DFT results

Crystal	Symmetry	Case	measured	Theory	Atomic volume [A^3/atom]
open-framework silicon (Si24)	-	uniaxial [010] strain of -1.6%	unstrained Si (Fd-3m): volume 20.02 Å³/atom (diffraction)	GFN1-xTB (tight binding)	23.6
Ag2H6N2IBr	Pm, no. 6	-	-	optB88-vdW	15.1
GaAlNAs	P2221, no. 17	biaxially strained by +2% in the (010) plane	-	PET-OMat-S (machine-learned potential)	16.9
AlGa3GeO8	Cm	-	-	SevenNet-l3i5 (machine-learned potential)	11.0
SrScCuTe3	P21/m, no. 11	-	-	r²SCAN+rVV10	28.5
KAlSeS	C2, no. 5	-	-	r2SCAN	32.0
Ga2SbS4	I4/m	+1.6% biaxial strain in the (001) plane	-	r2SCAN	24.6
zinc-blende ZnS	F-43m, no. 216	uniaxial [110] strain of +1%	unstrained ZnS (F-43m): volume 20.51 Å³/atom (diffraction)	r2SCAN	19.6
Pd5Mg	Cmmm, no. 65	-	-	PBEsol	14.7
Ge2MgSe2Te	Immm, no. 71	-	-	PBEsol	22.9
SrAg2Ga	R-3m, no. 166	-	-	PBEsol	23.7
ordered Cd0.2Zn0.8Se0.2Te0.8	R3m, no. 160	-	-	PBEsol	28.0
L11 PtPd	-	-	-	PBEsol	14.7
BaTeF6	C2/m, no. 12	-	BaTeF6 (Fdd2): volume 16.11 Å³/atom (diffraction)	rev-vdW-DF2	26.6
zinc-blende beryllium oxide	-	-	BeO (P63mc): volume 6.90 Å³/atom (diffraction)	SevenNet-0 (machine-learned potential)	7.0
NbAsP	P4/nmm, no. 129	-	-	LDA	15.5
Sc3Mn2Pd	P4/mmm, no. 123	-	-	PBEsol	16.3
ordered Cd0.6Hg0.4Te	R3m, no. 160	-	-	PET-MAD-S 1.6 (machine-learned potential)	35.3
MgCdO2	R-3m	-	-	PET-OMAD-S (machine-learned potential)	11.2
Sr2Mg2SiGe	P4mm	-	-	r2SCAN	26.0
Ca2Ga3	Immm	-	-	SOGGA	22.3
CaAu2Ge2	I4/mmm, no. 139	-	volume 20.08 Å³/atom (diffraction)	MACE-MPA-0 (machine-learned potential)	21.3
Rb2PbZnF6	Fm-3m, no. 225	under 2.5 GPa	-	PET-MAD-S 1.6+D3(BJ) (machine-learned potential)	16.5
CoNiCu4	P4/mmm, no. 123	-	-	PBEsol	11.0